Calculated properties

Crystal	Space group	System	Theory	Remark	Volume [Å³ per atom]	experiment
O$_4$TiV	Cmmm	-	GGA-PBEsol	-	10	-
tetragonal perovskite barium metatitanate	-	-2% biaxial strain in the (001) plane	GGA-PBE	-	14	unstrained BaTiO3 (P4mm): volume 12.81 Å³/atom (298 K, diffraction)
Cd$_3$HgS$_6$Zn$_2$	Cm	-	Stillinger-Weber (force field)	-	23	-
CGe$_2$Se$_6$	C222	at 4.5 GPa	r2SCAN+D3(BJ)-ATM	-	27	-
ordered MoS$_{0.5}$Te$_{1.5}$	Imm2	-1% biaxial strain in the (010) plane	rev-vdW-DF2	-	23	-
SiO2	P6222	-	Tersoff (force field)	-	14	volume 13.23 Å³/atom (diffraction)
hcp nickel	P6$_3$/mmc	-	ADP (force field)	-	11	Ni (Fm-3m): volume 10.94 Å³/atom (diffraction)
Ni$_3$PdSi$_4$	Pm	+2% biaxial strain in the (100) plane	GFN1-xTB (tight binding)	doubtful: it relaxed to a cell whose proportions differ from the given one's by over 8%	15	-
SnSi3CGe3	Cm	-	GGA-PBE	-	20	-
CoAuGa3	P3m1	-	MACE-MPA-0 (machine-learned potential)	-	16	-
MnP-type palladium monogermanide	Pnma	+1% biaxial strain in the (010) plane	PET-MAD-S 1.6 (machine-learned potential)	-	16	unstrained PdGe (Pnma): volume 15.75 Å³/atom (diffraction)
ordered Ge$_{0.5}$Si$_{0.5}$O$_2$	Cmmm	-	GGA-PBE	-	9	-
ordered Y$_3$In$_{0.5}$Al$_{0.5}$N$_4$	C2/m	+0.75% uniaxial strain along [100]	GGA-PBEsol	-	13	-
AlBIn$_2$N$_4$	I$\bar{4}$	-	PET-MAD-S 1.6 (machine-learned potential)	-	11	-
O$_5$TiW	I4mm	at 6 GPa	PET-MAD-S 1.6+D3(BJ) (machine-learned potential)	-	16	-
fluorite-type cobalt disilicide	Fm$\bar{3}$m	+1.5% uniaxial strain along [110]	LDA	-	12	unstrained CoSi2 (Fm-3m): volume 12.87 Å³/atom (diffraction)
Ga4Al4As7Sb	Pm	-	GFN1-xTB (tight binding)	-	23	-
C$_5$Mo$_4$Ti$_4$	Cm	+1% biaxial strain in the (010) plane	PET-OMAD-S (machine-learned potential)	-	12	-
RuNbN	P3m1	-	GGA-PBE	-	13	-
ordered ZrGe$_{0.5}$Si$_{0.5}$O$_4$	I$\bar{4}$	+0.8% uniaxial strain along [100]	rigid-ion Morse (force field)	-	10	-
InGa3S4	P3m1	-	MACE-MPA-0+D3(BJ) (machine-learned potential)	-	23	-
B2 AuMg	Pm$\bar{3}$m	-	GGA-PBE	-	18	volume 17.31 Å³/atom (diffraction)
Mg$_6$Se$_8$SnZn	C2/m	-3% biaxial strain in the (001) plane	MACE-MPA-0 (machine-learned potential)	-	21	-
In$_5$SbSe$_2$Te$_7$	P3m1	-	rVV10	-	31	-
Mn2AlSb	P21	-0.8% biaxial strain in the (100) plane	GGA-PBE	-	15	-
In$_2$LuO$_6$Sc	P$\bar{3}$m1	at 5 GPa	GGA-PBEsol	-	13	-
ordered Mg$_{0.5}$Hg$_{0.5}$F$_2$	Cmmm	-	CHGNet 0.3.0 (machine-learned potential)	-	14	-
B$_2$NP	P3m1	-	GGA-PBE	-	9	-
ordered Sc$_{0.75}$In$_{0.25}$N	Pmmm	-	GGA-PBEsol	-	12	-
lanthanum orthotantalate	P$\bar{4}$m2	-	rSCAN	-	13	LaTaO4 (Cmc21): volume 13.72 Å³/atom (diffraction)
HfMoN2	P-3m1	-	r²SCAN	-	11	-
CdNaSb	Pnma	+1.6% biaxial strain in the (001) plane	r²SCAN	-	27	-